When lead hafnate (PbHfO3) [No. 221] (lattice parameters set to PbTiO3 values) is calculated with RPBE, the calculated lowest direct band-gap energy E_dir is 2.567 eV. In the lab, unstrained PbHfO3 (perovskite, Pbam) shows a band gap of 3.4 eV (optical measurement).
When KAlF4 [I-4m2] is calculated with GW (G₀W₀@PBE), the calculated lowest direct band-gap energy E_dir is 10.73 eV.
We ran SCAN on O6 Pb1 Sr2 Ti1 [No. 123] and found that its calculated lowest direct band-gap energy E_dir is 1.000 eV.
When low cristobalite (silicon dioxide) (at 4 GPa) is calculated with r2SCAN+D4, the calculated lowest direct band-gap energy E_dir is 6.715 eV. As measured, SiO2 (P42/mnm) at ambient pressure has an optical gap of 8.75 eV (single crystal, 290 K, optical absorption threshold).
We ran PBE on AgCdVO4 [Pnma] (-3.6% uniaxial strain along [001], other dimensions held) and found that its calculated lowest direct band-gap energy E_dir is 1.979 eV.
When a freestanding sheet of bismuth(III) telluride (Bi2Te3) (in-plane ε_xx = ε_yy = +0.5%) is calculated with PBEsol, the calculated lowest direct band-gap energy E_dir is 1.224 eV.
We ran HSEsol on β-germanium(IV) nitride (relaxed from P63) and found that its calculated lowest direct band-gap energy E_dir is 3.668 eV and its total-energy difference E − E_P63/m is 0.00 meV per atom.
When Ba2 O6 Sn1 Ti1 [No. 123] is calculated with RPBE, the calculated lowest direct band-gap energy E_dir is 2.152 eV.
We ran HSE06@PBE on a sheet of SnSSe and found that its calculated lowest direct band-gap energy E_dir is 2.080 eV.
We ran PBE+D3(BJ) on SnZnSeTe [R3m] and found that its calculated lowest direct band-gap energy E_dir is 0.741 eV.
When Hf4 S7 Se1 [No. 156] is calculated with rev-vdW-DF2, the calculated lowest direct band-gap energy E_dir is 1.306 eV.
When Ba2 S6 Ti1 Zr1 [No. 164] (-2.4% (11-20) biaxial strain) is calculated with PBE0, the calculated lowest direct band-gap energy E_dir is 0.872 eV.